{"compound": "ordered Sc0.8In0.2N", "space_group": "No. 166", "system": "biaxial ε∥ = -1.6%, (0001) plane", "method": "MACE-MPA-0 (machine-learned potential)", "volume [Å³/atom]": 11.5}
{"compound": "CaZrO3", "space_group": "Cm", "method": "rigid-ion Morse (force field)", "volume [Å³/atom]": 13.4, "observed": "CaZrO3 (Pm-3m): volume 12.99 Å³/atom (diffraction)"}